Calculated properties

According to LDA, a substitutional iridium impurity at the magnesium site (4-fold site) in Mg2SiO4 (space group Cmc2_1) (1-in-12 replacement) (remark: doubtful: it includes the strain energy of another functional's geometry) has a substitution energy of 7.67 eV.
According to r2SCAN, a neutral tungsten monovacancy (next to 6 N) in TaW2CN2 (space group P3m1) (pure-element reservoirs, 24-atom supercell) has a defect formation enthalpy ΔHf of 0.06 eV.
At the HSE06 level, a substitutional rhenium impurity at the silver site in chalcopyrite AgAlTe2 (1-in-8 replacement) shows a calculated widest gap in the density of states around EF of 0.715 eV, a calculated energy gap between occupied and unoccupied states of 0.715 eV, a net spin magnetic moment per cell of 2 μB and a largest local magnetic moment (spin contribution) of 1.287 μB. As measured, undoped AgAlTe2 (I-42d) has a band gap of 2.3 eV.
According to PBEsol+SOC, a substitutional nitrogen impurity at the oxygen site (next to 2 Sb and 1 Sc) in ScSbO4 (space group C2/c) (1-in-16 replacement) has a net spin magnetic moment per cell of 1 μB, a largest local magnetic moment (spin contribution) of 0.518 μB and a highest atom-resolved orbital moment mL in absolute value of 0.000 μB.
At the PET-OMat-S (machine-learned potential) level, La4Co2Sn5 (space group C2/m) shows a heat of formation of -0.63 eV/atom.
According to r²SCAN+D4, a nanosheet of UB2O6 (space group C2/c) (number of layers: 1) has a heat of formation of -2.82 eV/atom.
According to BLYP, a substitutional germanium impurity at the silicon site in WMn2Si (space group P4/mmm) (1-in-8 replacement) (remark: doubtful: it includes the strain energy of another functional's geometry) has a substitution energy of 0.84 eV.
At the WC level, Sr3AsBi (space group Pmmn) shows a CBM effective mass of 0.10 m_0.
According to LDA, a nanosheet of In2Po5 (space group C2/m) (number of layers: 1) has an E_vac − E_CBM of 3.87 eV.
According to r2SCAN, the (111) surface of Pd2P (space group Fm-3m) (thickness t = 9.8 Å) has a workfunction of 4.34 eV.
At the r²SCAN+SOC level, a substitutional cadmium impurity at the magnesium site in Mg3RhPd2Ga3 (space group P-62m) (1-in-9 replacement) (remark: doubtful: it includes the strain energy of another functional's geometry) shows a substitution energy of 0.65 eV.
According to PBEsol, Al5GaSi6P6 (space group Cm) (remark: doubtful) has a CBM effective mass of 0.32 m_0.
At the PET-OMat-S (machine-learned potential) level, CdSn5Se6 (space group C2/m) shows a volume of 27.3 Å3/atom.
According to LDA, MgZnGa (space group C2/m) (remark: doubtful: it includes the strain energy of another functional's geometry) has a heat of formation of -0.09 eV/atom.
According to r2SCAN, a substitutional bromine impurity at the sulfur site (site 1 of 2) in Cd4S3Se (space group P-4m2) (1-in-12 replacement) has an a of 4.244 Å, a unit cell dimension c of 11.95 Å, an average distance from the impurity site to the 4 nearest atoms of 2.870 Å and a volume change per atom of 2.607 %.
At the r²SCAN+rVV10 level, a neutral iridium monovacancy in IrNiSe4 (space group C2/m) (36 atoms per supercell) shows an average DOS within approximately ±0.4 eV of the Fermi level of 0.417 states/eV per atom.
According to PET-MAD-S 1.6 (machine-learned potential), PbCl2F (space group I4/mmm) has a volume of 32.8 Å3/atom.
At the PBEsol level, the (100) surface of In6P5As (space group C2) (thickness t = 6.3 Å) shows an E_vac − E_CBM of 4.67 eV.
At the r2SCAN level, the (001) surface of CaAlF6 (space group Fm-3m) (thickness t = 4.0 Å) shows an average DOS within approximately ±0.2 eV of the Fermi level of 1.611 states/eV per atom.
At the HSE06 level, Ca2Ni3AlSi4 (space group P-4m2) shows an average DOS within approximately ±0.4 eV of the Fermi level of 0.323 states/eV per atom.
According to HSEsol, neutral nitrogen at an interstitial site in TaW (space group P-1) (32 atoms per supercell) has an average DOS within approximately ±0.4 eV of the Fermi level of 0.501 states/eV per atom.
According to r2SCAN, a (10-10) film of AuGa (about 10 Å thick, with Si for the outermost Ga) (remark: doubtful) has an average DOS within approximately ±0.2 eV of the Fermi level of 0.326 states/eV per atom.
According to vdW-DF3-opt2, the (10-10) surface of Ti6CuGa2 (space group P-62m) (thickness t = 12.6 Å) has a workfunction of 4.33 eV.
According to MACE-MPA-0 (machine-learned potential), a neutral aluminum monovacancy (5-fold site) in BaPtAl6 (space group P4/mmm) (pure-element reservoirs, 32-atom supercell) has a defect formation enthalpy ΔHf of 1.20 eV.
At the PBEsol level, a neutral zirconium monovacancy in Zr2Fe3Ge (space group P6_3/mmc) (pure-element reservoirs, 36-atom supercell) shows a defect formation enthalpy ΔHf of 3.05 eV.
At the r2SCAN level, a substitutional nitrogen impurity at the oxygen site (site 2 of 4) in Na2BSO4F3 (space group P-1) (x_N = 4.17%) (remark: doubtful: the cell isn't fully relaxed) shows a net spin magnetic moment per cell of 1 μB and a largest local magnetic moment (spin contribution) of 0.516 μB.
At the HISS level, a substitutional indium impurity at the magnesium site (10-fold site) in SrMg5Zn2 (space group Immm) (1-in-15 replacement) shows an average DOS within approximately ±0.4 eV of the Fermi level of 0.393 states/eV per atom.
According to HSE06, the (100) surface of LiFeO3 (space group Pnna) (thickness t = 9.5 Å) (remark: not the ground state) has a total magnetic moment per atom of 0.60 μ_B/atom.
At the MS-B86bl level, YScIr (space group Pnma) (remark: doubtful: it includes the strain energy of another functional's geometry) shows a heat of formation of -0.73 eV/atom.
At the PBEsol level, the (11-20) surface of LaIrCoO6 (space group P312) (thickness t = 10.1 Å) shows a workfunction of 5.76 eV.
According to HSE06, Cd4HgO5 (space group C2/m) (remark: doubtful) has a calculated Eg^dir of 0.613 eV.
According to MACE-MPA-0 (machine-learned potential), Cd2HgS2Se (space group Cmc21) has a bulk elastic modulus of 46 GPa.